DFT results

| Formula | Symmetry | Case | measured | Theory | Remark | Result |
|---|---|---|---|---|---|---|
| MoNi6Zn | P4/mmm | - | - | r²SCAN | - | lowest Γ-point phonon frequency excluding acoustic modes (imaginary reported as negative) 146.6 cm-1 |
| Ni5Sc | F-43m | under biaxial strain of +1.6% in the (111) plane, other dimensions fixed | - | HSE06 | without LO-TO splitting | highest phonon wavenumber at q = 0 (without LO–TO splitting) 374 cm-1 |
| SrVF6 | R-3m | +2% biaxial strain in the (11-20) plane | - | HSE06 | - | volume per atom 13 A^3/atom |
| B2 RuAl | Pm-3m | +1.5% biaxial strain in the (110) plane | unstrained RuAl (Pm-3m): volume = 13.39 Å³/atom (diffraction) | vdW-DF3-opt2 | - | volume per atom 14 A^3/atom |
| C2Ta3 | P4/mbm | - | - | PET-OMat-S (machine-learned potential) | - | formation enthalpy -0.1 eV per atom |
| NiPtAu2 | P2/m | - | - | HSE06 | - | theoretical electronic band gap 0.0 eV |
| YSc2Ga3N6 | P-3m1 | - | - | PET-OMat-S (machine-learned potential) | - | lowest Γ-point phonon frequency excluding acoustic modes (imaginary reported as negative) -135.7 cm-1 |
| CuNi4Sc | F-43m | at a pressure of 6 GPa | - | HISS | - | lowest Γ-point phonon frequency excluding acoustic modes (imaginary reported as negative) 124.5 cm-1 |
| rhombohedral GeTe | - | at a pressure of 1 GPa | GeTe (R3m) at ambient pressure: density = 6.2 g/cm³; GeTe (rhombohedral, R3m) at ambient pressure: a = 4.17, c = 10.66 Å | r²SCAN | - | a-axis lattice constant 4.167 Å; cell length c 10.82 Å; mass density 6.129 g/cc; mean NN distance 2.809 Å; shortest bond length from Te to its first coordination sphere 2.809 Å; distance from Te to its farthest first-shell neighbor 3.232 Å |
| CaMn2P2 | P-3m1 | uniaxial [0001] strain of -0.75% | - | HISS | doubtful | theoretical electronic band gap 0.5 eV |
| B2 CuPd | Pm-3m | - | formation enthalpy = -25.3 kJ/mol | r²SCAN | - | formation enthalpy -0.1 eV per atom |
| InSbCl6 | P312 | - | - | BEEF-vdW | - | formation enthalpy -1.1 eV per atom |
| C2Mg | C2/m | - | - | GGA-PBEsol | - | theoretical electronic band gap 2.2 eV |
| H5IrSr2 | I4mm | - | - | MACE-MPA-0 (machine-learned potential) | without LO-TO splitting | highest phonon wavenumber at q = 0 (without LO–TO splitting) 1845 cm-1 |
| Al2GaLaN4 | Pmm2 | - | - | GGA-PBEsol | - | total (electronic + ionic) dielectric constant 15 |
| AcHKP | P4/nmm | - | - | DD-r²SCANH | - | theoretical electronic band gap 1.6 eV |